{"formula": "tetragonal VSiTe", "sg": "P4/nmm", "case": "atomically thin sheet, 3 ML", "xc": "DFT-LDA", "theoretical band gap [eV]": 0.00}
{"formula": "rhombohedral Pb2SeTe (11-20) surface", "sg": "R3m", "case": "film thickness 6.5 Å", "xc": "HSE06 hybrid DFT", "theoretical band gap [eV]": 1.51, "experimental value": "bulk PbSe0.5Te0.5 (alloy, Fm-3m): band gap 0.3 eV (300 K, optical gap)"}
{"formula": "Ru5Rh", "sg": "R32", "case": "(10-10) surface, 8.1 Å film", "xc": "HISS", "theoretical band gap [eV]": 0.00}
{"formula": "monoclinic LiYI4", "sg": "P2/m", "case": "atomically thin sheet, 2 ML", "xc": "HSE06+D3", "theoretical band gap [eV]": 3.25}
{"formula": "hexagonal Ti2Si (10-10) surface", "sg": "P63/mmc", "case": "film thickness 11.4 Å", "xc": "HSEsol", "theoretical band gap [eV]": 0.00}
{"formula": "monoclinic NaAuSe2", "sg": "P21/c", "xc": "HISS", "theoretical band gap [eV]": 1.88}
{"formula": "Ga2AsSb", "sg": "Pmn21", "case": "(110) surface, 8.1 Å film", "xc": "DFT-LDA", "theoretical band gap [eV]": 0.56, "experimental value": "bulk GaAs0.5Sb0.5 (alloy, F-43m): band gap 0.81 eV"}
{"formula": "HfTi2N2", "sg": "Immm", "case": "(010) surface, 8.2 Å film", "xc": "HSE12s+SOC", "theoretical band gap [eV]": 0.00}
{"formula": "triclinic Cs4CuNi3As4", "sg": "P1", "xc": "HSE06 hybrid DFT", "theoretical band gap [eV]": 0.00}
{"formula": "orthorhombic BP", "sg": "Fmm2", "xc": "DFT-LDA", "theoretical band gap [eV]": 0.00, "experimental value": "BP (F-43m): band gap 2.0 eV (298 K)"}
{"formula": "orthorhombic LiCd3Ti4Al4Ga4", "sg": "Fmm2", "xc": "HISS", "theoretical band gap [eV]": 0.00}
{"formula": "orthorhombic RbNbS3 (010) surface", "sg": "Cmc21", "case": "film thickness 12.2 Å", "xc": "HSEsol", "theoretical band gap [eV]": 0.44}
{"formula": "tetragonal Zn2In3 (100) surface", "sg": "P4/mbm", "case": "film thickness 14.4 Å", "xc": "r2SCAN meta-GGA", "theoretical band gap [eV]": 0.00}
{"formula": "In5GaSb6", "sg": "C2", "case": "(100) surface, 13.7 Å film", "xc": "HISS+SOC", "theoretical band gap [eV]": 1.03}
{"formula": "CrB", "case": "(100) surface slab, ~9 Å thick, outermost Cr replaced by Ta", "xc": "GGA-PBEsol", "theoretical band gap [eV]": 0.00}
{"formula": "tetragonal Pt4Zn3Ga (100) surface", "sg": "I4/mmm", "case": "film thickness 4.0 Å", "xc": "HISS", "theoretical band gap [eV]": 0.00}
{"formula": "trigonal MnPbTeO6 (11-20) surface", "sg": "P312", "case": "film thickness 10.2 Å", "xc": "HSE06 hybrid DFT", "remark": "not the ground state", "theoretical band gap [eV]": 2.61}
{"formula": "hexagonal K2HfH6 (10-10) surface", "sg": "P-62m", "case": "film thickness 21.7 Å", "xc": "HSE06 hybrid DFT", "theoretical band gap [eV]": 3.93}
{"formula": "monoclinic InGa2As2Sb", "sg": "Cm", "xc": "GGA-PBEsol", "theoretical band gap [eV]": 0.00}
{"formula": "rhombohedral AgInSe2 (11-20) surface", "sg": "R-3m", "case": "film thickness 9.9 Å", "xc": "HSE06 hybrid DFT", "remark": "doubtful", "theoretical band gap [eV]": 0.44, "experimental value": "bulk AgInSe2 (chalcopyrite, I-42d): band gap 1.2 eV (298 K)"}
{"formula": "orthorhombic NiHfAs2 (001) surface", "sg": "Pnma", "case": "film thickness 19.4 Å", "xc": "HSE06 hybrid DFT", "theoretical band gap [eV]": 0.00}
{"formula": "orthorhombic Mg2C3 (001) surface", "sg": "Pnnm", "case": "film thickness 3.7 Å", "xc": "HISS", "theoretical band gap [eV]": 2.48}
{"formula": "tetragonal MoIr6Ga", "sg": "P4/mmm", "xc": "HSE06 hybrid DFT", "theoretical band gap [eV]": 0.00}
{"formula": "CsBr3", "sg": "Pnma", "case": "(010) surface, 16.4 Å film", "xc": "r2SCAN+rVV10", "theoretical band gap [eV]": 2.39}
{"formula": "cubic RhBiSe (001) surface", "sg": "P213", "case": "film thickness 6.3 Å", "xc": "HSE06 hybrid DFT", "theoretical band gap [eV]": 0.15}
{"formula": "MgLaSc2Pd4", "sg": "R-3m", "xc": "HSE06 hybrid DFT", "theoretical band gap [eV]": 0.00}
{"formula": "monoclinic Au3Sn2Bi (100) surface", "sg": "P21/m", "case": "film thickness 14.4 Å", "xc": "r2SCAN+SOC", "theoretical band gap [eV]": 0.00}
{"formula": "trigonal Cs2PtF6 (11-20) surface", "sg": "P-3m1", "case": "film thickness 12.4 Å", "xc": "HSE03", "theoretical band gap [eV]": 4.16}
{"formula": "monoclinic BiIn2SbTe6", "sg": "Pm", "case": "atomically thin sheet, 2 ML", "xc": "r2SCAN+D4", "theoretical band gap [eV]": 0.18}
{"formula": "Ni2ZrGe2", "sg": "I4/mmm", "case": "(100) surface, 5.7 Å film", "xc": "GGA-PBEsol", "theoretical band gap [eV]": 0.00}
{"formula": "AgBGeO4", "sg": "I-4", "case": "(100) surface, 4.9 Å film", "xc": "HLE17", "theoretical band gap [eV]": 3.45}
{"formula": "tetragonal Ti4In2C", "sg": "I41/amd", "xc": "HSE06 hybrid DFT", "theoretical band gap [eV]": 0.00}